Simulation summary

| compound | case | method | mean atomic volume [Å³/atom] | measured |
|---|---|---|---|---|
| rock-salt neodymium monosulfide | under biaxial strain of +2% in the (001) plane | PET-OMat-S (machine-learned potential) | 24.6 | unstrained NdS (Fm-3m): volume = 23.03 Å³/atom (diffraction) |